Rb2MgCdAs2 (P-4m2) by PBEsol+D3(BJ) -> V/N 26.7 Å^3/atom
AuCu2AsTe4 (I-42m) by PBEsol -> V/N 27.1 Å^3/atom
Pd$_3$V (Fmmm) by MACE-MPA-0 (machine-learned potential) -> V/N 14.8 Å^3/atom [experimental value: Pd3V (I4/mmm): volume = 14.34 Å³/atom (diffraction)]
ZnAuY$_4$ (P4/mmm) by WC -> V/N 25.1 Å^3/atom
CdTi$_2$ (I4/mmm) by SCAN -> V/N 17.9 Å^3/atom [experimental value: volume = 18.36 Å³/atom (diffraction)]
TaRb$_2$SBr$_5$ (I4mm) by PET-OMAD-S (machine-learned potential) -> V/N 31.3 Å^3/atom
Ag2H6N2IBr (Pm) by r²SCAN+D4 -> V/N 14.7 Å^3/atom
3R-MoSe2 (R3m), -1.2% biaxial strain in the (0001) plane by vdW-DF-cx -> V/N 20.1 Å^3/atom
Ga$_3$InP$_3$Sb (P3m1), biaxially strained by +1.6% in the (11$\bar{2}$0) plane by r²SCAN+D3(BJ)-ATM+SOC -> V/N 23.9 Å^3/atom
ordered GaTe$_{0.5}$Se$_{0.5}$ (R3m), biaxially strained by +3% in the (0001) plane by HSE06+D3 -> V/N 29.0 Å^3/atom
BiCoS (Pmn2$_1$) by HSE12s -> V/N 18.3 Å^3/atom
Pt$_3$Fe$_3$Sb$_2$As (P$\bar{6}$) by HSE06 -> V/N 17.6 Å^3/atom
AlNiRuTi (F$\bar{4}$3m) by PBEsol -> V/N 13.1 Å^3/atom
InCu$_2$LaO$_4$ (P$\bar{3}$m1), biaxially strained by -3% in the (0001) plane by AM05 -> V/N 15.4 Å^3/atom
SnCuLa$_3$Se$_7$ (P6$_3$), uniaxially strained by -1.5% along [11$\bar{2}$0] by PBEsol -> V/N 25.3 Å^3/atom
Cu$_2$MgBa (R$\bar{3}$m) by PBEsol -> V/N 23.8 Å^3/atom
CdZnGeSe4 (I-4), -1.2% uniaxial strain along [100] by r2SCAN -> V/N 25.6 Å^3/atom
InNi$_2$CuSb (P3m1) by PET-OMat-S (machine-learned potential) -> V/N 16.2 Å^3/atom
pyrite FeS2 (Pa-3) by r2SCAN -> V/N 13.1 Å^3/atom [experimental value: volume = 13.24 Å³/atom (diffraction)]
LaCa$_2$P$_2$ (R$\bar{3}$m) by r²SCAN+D3(BJ) -> V/N 32.0 Å^3/atom
CaAgCuSi2 (I-4m2), at 3 GPa by HSE06 -> V/N 17.3 Å^3/atom
VHfTi$_2$Ge$_2$ (P$\bar{4}$m2) by LDA -> V/N 15.7 Å^3/atom
silver aluminum ditelluride (P$\bar{4}$m2) by PET-OMat-S (machine-learned potential) -> V/N 31.5 Å^3/atom [experimental value: AgAlTe2 (I-42d): volume = 29.31 Å³/atom (diffraction)]
V$_5$Si (Cmmm) by r2SCAN -> V/N 13.0 Å^3/atom
SnHg$_2$SiAs$_4$ (I$\bar{4}$2m) by r2SCAN -> V/N 26.3 Å^3/atom
Fe$_3$LaSr$_2$O$_9$ (P$\bar{3}$m1) by PBEsol -> V/N 10.9 Å^3/atom
Ni$_4$Sr$_3$BaSi$_4$ (I4mm), biaxially strained by +1.5% in the (100) plane by HSEsol -> V/N 24.2 Å^3/atom
NiRhCaGe$_2$ (I$\bar{4}$m2) by SOGGA -> V/N 16.6 Å^3/atom
purple plague (gold dialuminide), biaxially strained by -1.2% in the (001) plane by EAM (force field) -> V/N 20.1 Å^3/atom [experimental value: unstrained AuAl2 (Fm-3m): volume = 18.00 Å³/atom (diffraction)]
ZnCd$_3$S$_3$Te (P3m1), biaxially strained by -3% in the (0001) plane by r²SCAN+D4 -> V/N 24.9 Å^3/atom
3R-moly disulfide (R3m), uniaxially strained by +1.5% along [11$\bar{2}$0] by r²SCAN+D3(BJ) -> V/N 17.9 Å^3/atom [experimental value: unstrained MoS2 (R3m): volume = 17.73 Å³/atom (diffraction)]
Al$_3$As$_2$Sb (I$\bar{4}$m2) by PBEsol -> V/N 24.9 Å^3/atom